Computed values

With PET-OMat-S (machine-learned potential), we obtain for Li2HgSnTeSe3 (Cm) (remark: without LO-TO splitting) a highest zone-center phonon of 335 cm-1.

With HSE06, we obtain for ordered ZnS0.4Se0.2Te0.4 (Cm) ((001)-plane biaxial strain: +2%, cell clamped out of plane) a mean distance to the nearest neighbour of 2.455 Å, a shortest distance from Zn to its first shell of neighbours of 2.370 Å and a longest distance from Zn to its first shell of neighbours of 2.704 Å.

Calculations on Ba2Cd3Ag (R-3m) with TPSS yield a density of states within about 0.2 eV of the Fermi level of 0.883 states/eV per atom.

Calculations on Mg2NBr (R-3m) with PET-OMat-S+D3(BJ) (machine-learned potential) yield a volume of 15 Å³/atom.

Calculations on ruthenium dinitride (Pnnm) with PBEsol yield a longest distance from Ru to its first shell of neighbours of 2.083 Å.

With mTASK, we obtain for TiRuIrAl (F-43m) a hole mass (harmonic mean over directions) of 0.179 m_e.

With MACE-MPA-0 (machine-learned potential), we obtain for Ca2SeH2 (I4/mmm) a volume of 17 Å³/atom.

Calculations on SrMg2As2 (I4/mmm) with BEEF-vdW yield an electron effective mass of 0.27 m_e.

Calculations on Y2CN2O2 (P-3m1) with r2SCAN yield a lattice constant a of 3.708 Å, a lattice constant c of 8.180 Å, a density of 4.260 g/cm³, a mean distance to the nearest neighbour of 1.797 Å, a shortest distance from Y to its first shell of neighbours of 2.225 Å and a longest distance from Y to its first shell of neighbours of 2.564 Å.

With HSE06, we obtain for Sc3SiTeSe (Imm2) a volume of 22 Å³/atom.

Calculations on YZnGa3 (I4mm) with AM05 yield a density of states within about 0.2 eV of the Fermi level of 0.203 states/eV per atom.

As measured, CaAl2Si2O8 (P-1) has a volume of 12.86 Å³/atom (diffraction). Calculations on CAS2 (P-3) with r2SCAN yield a volume of 13 Å³/atom.

Calculations on YRu2Ga2C (P4/mmm) (on the lattice of YFe2Ga2C) with HSE06 yield a lowest optical phonon at the zone centre (negative if imaginary) of 88.25 cm⁻¹.

Calculations on CdNi2Ga (P4/mmm) with PBEsol yield a resistivity at 300 K of 8 μΩ cm.

Calculations on aluminum antimonide (P6_3/mmc) with PBEsol+D3 yield a mean Fermi velocity of 8.459 10⁵ m/s and an energy relative to the zinc blende structure of 107.5 meV/atom.

With LDA, we obtain for ordered Mg0.5Cd0.5PtIn (P-4m2) a density of states within about 0.4 eV of the Fermi level of 0.427 states/eV per atom.

With r2SCAN, we obtain for W2TaMo3 (Cmm2) (on the lattice of Ti2TaMo3) a density of states within about 0.2 eV of the Fermi level of 0.454 states/eV per atom, a Drude plasma energy (mean over directions) of 6.818 eV and a resistivity times mean free path, ρλ (mean over directions) of 8.924 10⁻¹⁶ Ω m².

Calculations on BaLuB2O6 (R-3) with PBEsol+SOC yield a density of states within about 0.2 eV of the Fermi level of 0.772 states/eV per atom.

Calculations on HfIr2Ga (I4/mmm) ((001) plane strained biaxially by -2.4%) with TM yield a theoretical band gap of 0.0 eV.

Experiment gives unstrained Mg2SiO4 (forsterite, Pnma) an optical gap of 7.5 eV (single crystal, onset of absorption, possibly excitonic, band gap may be higher, optical transmission). With DD-RSH-CAM, we obtain for Mg2SiO4 (Fd-3m) (+1.5% uniaxial strain along [111]) a theoretical smallest direct gap of 9.067 eV.

With PET-MAD-S 1.6 (machine-learned potential), we obtain for ordered Ge0.2Si0.8C (P3m1) a formation energy of -0.2 eV/atom.

With HSE06, we obtain for PbAt2 (P6_3mc) (ε_[11-20] = +2.4%, uniaxial) a theoretical smallest direct gap of 2.116 eV.

Calculations on AgHgPSe4 (Pc) with PET-OMAD-S+D3(BJ) (machine-learned potential) yield a shear modulus (Hill average) of 19.34 GPa, a Young's modulus (Hill average) of 50.99 GPa, a highest zone-centre vibration of the computed cell of 413.1 cm⁻¹, a Poisson's ratio (Hill average) of 0.318, a longitudinal speed of sound in a polycrystal of 3.246 km/s and a transverse speed of sound in a polycrystal of 1.677 km/s.

Calculations on ReCoB2 (Amm2) with HSEsol yield a theoretical band gap of 0.0 eV.